PBEsol+DMFT at 600 K run on YVO3 (Pnma) finished: magnetic ions' share of the states at the poorer edge of that gap = 84 %
r²SCAN run on MgTe (F-43m, No. 216) finished: energy of formation = -1.1 eV per atom [lab value: MgTe (phase not stated): formation enthalpy -50 kcal/mol (298 K)]
GGA-PBEsol run on Zr3V4Fe2 (P-1) finished: volume = 15 Å³ per atom
r²SCAN run on fcc Ir finished: shear modulus = 239 GPa, Young's modulus = 593 GPa [lab value: shear modulus 210 GPa (fcc), Young's modulus 517 GPa (polycrystal, annealed)]
r²SCAN run on Li2TiN2 (P-3m1, No. 164) finished: shear modulus = 127 GPa, Young's modulus = 291 GPa
r2SCAN+rVV10 run on Bi2Sb2S3 (10-11) (R-3m, No. 166) (remark: perhaps lowered by a distortion) finished: surface energy = 0.5 J/m²
r²SCAN run on SrPd (Cmcm) finished: density = 5.94 g/cm³, energy above competing phases = -13 meV/atom, cohesive energy = 3.55 eV/atom, states at Fermi level = 0.24 per eV per atom
anisotropic Eliashberg theory in r2SCAN run on Pr3Re2N6 (I4/mmm, No. 139) finished: superconducting temperature by anisotropic Eliashberg theory in r2SCAN = 13.8 K
r2SCAN+U run on SnV2O6 (C2/m, No. 12) finished: density = 5.57 g/cm³, energy above competing phases = 44 meV/atom
r²SCAN run on ErMg3Ni8 (R3m) (remark: 4f moments left out; the magnetic order is undecided) finished: net moment = 0.0 μB per atom
G₀W₀@r2SCAN run on C14H9N2Cl (P21) finished: computed excess of the least direct gap over the band gap by G0W0, before the exciton = 0.09 eV
r²SCAN run on SrAu2 (Imma, No. 74) finished: volume = 25 Å³ per atom [lab value: volume 24.15 Å³/atom (diffraction)]
r²SCAN run on DyCoGa5 (P4/mmm, No. 123) finished: volume = 17 Å³ per atom
r²SCAN run on stannite Cu2ZnSiS4 finished: net moment = 0.0 μB per atom
the RPA on formation and cohesion (on r2SCAN's orbitals) run on MgCu2-type CaAl2 finished: cohesive energy by the RPA = 3.01 eV per atom, formation energy by the RPA = -0.344 eV per atom [lab value: formation enthalpy -100 kJ/mol]
HSE run on alpha-NaFeO2-type KBiS2 finished: computed least direct gap = 2.46 eV [lab value: KBiS2 (alloy, Fm-3m): band gap 1.23 eV (diffuse reflectance)]
HSE run on RbGe3As3 (Pnma, No. 62) finished: computed least direct gap = 1.34 eV
r²SCAN run on Cu8Ag (I4/mmm) finished: bulk modulus = 153 GPa
derived from DFT (r2SCAN) run on Ba8Sb4O17 (Cm, No. 8) finished: band gap of the r2SCAN run from which G0W0 starts = 2.43 eV
HSE run on Ga2GeS (I-42d) finished: computed least direct gap = 1.57 eV, computed band gap with spin-orbit coupling = 1.54 eV
r²SCAN run on Na2BaCuV2O8 (C2/c, No. 15) finished: shear modulus = 33.8 GPa, Young's modulus = 88 GPa
HSE run on LiHP2O6 (C2/c, No. 15) finished: computed band gap = 7.8 eV
r²SCAN run on Ba4Ir3O10 (Cmce, No. 64) (remark: the magnetic order is undecided) finished: largest atomic moment = 0.21 μB, magnetisation = 0.05 T, size of the spin polarisation at Fermi level = 97 %, lead of parallel spins over the best other order = 0.0 meV per magnetic atom
r²SCAN run on MnOs3 (P63/mmc), (10-11) surface finished: work function = 4.6 eV